Computed values

Task: estimate the HISS result for HfZr2Ru4Ge4 [Immm, orthorhombic].
Answer: calculated energy band gap 0.00 eV

Q: What does HSE06 give for Ba3WO6 [Fm-3m, cubic] (at 10 GPa)?
A: The calculated energy band gap is 4.08 eV.

In experiments on unstrained TeO2 (Pbca), the optical gap is 3.7 eV (optical absorption).
Q: What does HSE06+D3 give for tellurite (TeO2) (-1.6% uniaxial strain along [001])?
A: The calculated energy band gap is 3.43 eV.

Task: estimate the HSE06 result for LuGaO3 [Imma, orthorhombic] (on the lattice of LaGaO3).
Answer: calculated energy band gap 4.34 eV